Calculated properties

compound  space group  case  functional  remark  result  experiment
orthorhombic Pd₃CuO₆  Cmmm  -  DFT-r2SCAN  -  a-axis lattice constant 7.179 Å; unit-cell parameter b 9.931 Å; c-axis lattice parameter 3.080 Å  -
tetragonal Hf₄CoP  P4/mcc  -  DFT-r2SCAN  -  a-axis lattice constant 6.305 Å; c-axis lattice parameter 5.378 Å; theoretical density 12.48 g cm⁻³; ⟨dNN⟩ 2.673 Å; minimum interatomic distance 2.669 Å  -
In4Sb3Se  I-42m  Ge substituting for Sb (site 2 of 2), 1 in 12  DFT-r2SCAN  -  a-axis lattice constant 6.524 Å; c-axis lattice parameter 12.92 Å; average distance from the dopant site to its 4 nearest neighbors 2.634 Å; lattice volume change on a per-atom basis -2.039 %  -
hexagonal Mg₃Ir₂CuIn₃  P6̄2m  Ca_Mg center, 1 of 9 replaced  DFT-r2SCAN  -  a-axis lattice constant 7.646 Å; c-axis lattice parameter 3.205 Å; average distance from the dopant site to its 13 nearest neighbors 3.083 Å; lattice volume change on a per-atom basis 2.174 %  -
RuCo2PtAl4  R-3m  -  DFT-r2SCAN  -  a-axis lattice constant 4.138 Å; c-axis lattice parameter 20.30 Å  -
tetragonal CsSr₂Nb₃O₁₀  P4/mmm  -  DFT-r2SCAN  -  a-axis lattice constant 3.944 Å; c-axis lattice parameter 15.41 Å  a = 3.908, c = 15.414 Å (diffraction)
Cr3Si-type V₃Ni  -  -  DFT-r2SCAN  -  a-axis lattice constant 4.635 Å  a = 4.712 Å (Cr3Si type (A15))
monoclinic Mg₂Cd₆S₃Se₅  Cm  -  DFT-r2SCAN  -  a-axis lattice constant 28.50 Å; unit-cell parameter b 4.245 Å; c-axis lattice parameter 7.354 Å  -
monoclinic KAuCdS₂  P2/c  -  DFT-HSE06  -  a-axis lattice constant 6.988 Å; unit-cell parameter b 5.585 Å; c-axis lattice parameter 7.157 Å; theoretical density 5.055 g cm⁻³; ⟨dNN⟩ 2.554 Å; ∠(a, c) of the conventional cell 104.0 degrees  -
o-ErMnO₃  -  -  DFT-PBEsol  -  a-axis lattice constant 5.470 Å; unit-cell parameter b 7.459 Å; c-axis lattice parameter 5.202 Å; theoretical density 8.455 g cm⁻³; ⟨dNN⟩ 2.004 Å; minimum interatomic distance 1.931 Å  a = 5.792 Å (3.6 K, neutron powder diffraction, on the paper's own axes); ErMnO3 (hexagonal, P63cm): density 7.2 g/cm³ (pycnometry)
chalcopyrite CuGaTe2  I-42d  Ag substituting for Cu, 1 in 10  DFT-r2SCAN  -  a-axis lattice constant 6.057 Å; c-axis lattice parameter 12.06 Å; average distance from the dopant site to its 4 nearest neighbors 2.742 Å; lattice volume change on a per-atom basis 1.198 %  -
trigonal KNaOsCl₆  P312  -  DFT-r2SCAN  -  a-axis lattice constant 6.762 Å; c-axis lattice parameter 6.569 Å  -
cubic Co₂FeAl  Fm3̄m  vanadium-on-Co substitution, 1 of 16 replaced  DFT-PBEsol  doubtful  a-axis lattice constant 5.641 Å; average distance from the dopant site to its 8 nearest neighbors 2.478 Å; lattice volume change on a per-atom basis 0.768 %  -
orthorhombic VNiSi  Pnma  -  DFT-PBEsol  -  a-axis lattice constant 5.922 Å; unit-cell parameter b 3.503 Å; c-axis lattice parameter 6.859 Å; theoretical density 6.428 g cm⁻³; ⟨dNN⟩ 2.324 Å; minimum interatomic distance 2.240 Å  a = 5.956 Å (powder, Guinier X-ray diffraction, on the paper's own axes)
monoclinic Mg₆Ag₅Sn  C2/m  -  DFT-r2SCAN  -  a-axis lattice constant 8.296 Å; unit-cell parameter b 14.10 Å; c-axis lattice parameter 4.674 Å  -
scheelite-type ZrGeO₄  -  Ga_Zr center, 1 of 8 replaced  DFT-r2SCAN  -  a-axis lattice constant 4.848 Å; c-axis lattice parameter 10.64 Å; average distance from the dopant site to its 8 nearest neighbors 2.182 Å; lattice volume change on a per-atom basis -0.585 %  -
LaCuS2  R-3m  -  DFT-PBEsol  -  a-axis lattice constant 4.385 Å; c-axis lattice parameter 20.68 Å; theoretical density 3.855 g cm⁻³; ⟨dNN⟩ 2.292 Å; nearest-neighbor distance averaged over S atoms 2.100 Å  LaCuS2 (monoclinic, P21/c): density 5.3 g/cm³ (single crystal, X-ray density)
BaAuSn  -  (100) thin film, ≈10-Å-thick layer, indices in the ordered crystal's lattice basis  DFT-PBEsol  -  a-axis lattice constant 8.135 Å; unit-cell parameter b 8.395 Å; ⟨dNN⟩ 2.969 Å; thickness between the outermost atoms 7.753 Å  -
monoclinic BaSi₂  C2/m  -  DFT-PBEsol  -  a-axis lattice constant 12.14 Å; unit-cell parameter b 4.176 Å; c-axis lattice parameter 7.171 Å; theoretical density 4.378 g cm⁻³; ⟨dNN⟩ 2.736 Å; ∠(a, c) of the conventional cell 126.2 degrees  BaSi2 (orthorhombic BaSi2 type, Pnma): density 3.54 g/cm³
Sb2SeTe2  C2/m  -  rev-vdW-DF2  -  a-axis lattice constant 20.12 Å; unit-cell parameter b 4.230 Å; c-axis lattice parameter 7.323 Å; theoretical density 6.194 g cm⁻³; ⟨dNN⟩ 2.934 Å; ∠(a, c) of the conventional cell 96.29 degrees  -
cubic Ba₂ScAsO₆  Fm3̄m  -  DFT-r2SCAN  -  a-axis lattice constant 8.005 Å  -
ZrTiW2Si8  C222  -  DFT-r2SCAN  -  a-axis lattice constant 8.433 Å; unit-cell parameter b 8.578 Å; c-axis lattice parameter 4.745 Å  -
tetragonal YbGa₂Al₂  I4/mmm  -  DFT-r2SCAN  -  a-axis lattice constant 4.165 Å; c-axis lattice parameter 10.96 Å; theoretical density 6.404 g cm⁻³; ⟨dNN⟩ 2.643 Å; minimum interatomic distance 2.436 Å  -
Ca2ZrO4  Pbam  -  DFT-HSE06  -  a-axis lattice constant 5.711 Å; unit-cell parameter b 9.878 Å; c-axis lattice parameter 3.281 Å; theoretical density 4.223 g cm⁻³; ⟨dNN⟩ 2.171 Å; minimum interatomic distance 2.068 Å  -